First-principles data

[HSE06] defect chalcopyrite HgIn2Te4 [I-4]: lattice constant a = 6.355 Å, lattice constant c = 12.549 Å [experiment: a = 6.186, c = 12.37 Å (diffraction)]
[revPBE+D3] EuF2 [Fm-3m]: formation energy = -3.7 eV/atom [experiment: formation enthalpy = -1188 kJ/mol]
[r²SCAN+D4] monoclinic In2Li2GeS6 [Cc]: formation energy = -0.9 eV/atom
[PBEsol] chalcopyrite CdGeAs2 [I-42d]: longitudinal speed of sound = 4.22 km/s, transverse speed of sound = 2.28 km/s, Debye temperature = 257 K [experiment: longitudinal speed of sound = 3.78 km/s, Debye temperature = 240.9 K (chalcopyrite, calorimetric, extrapolated to 0 K)]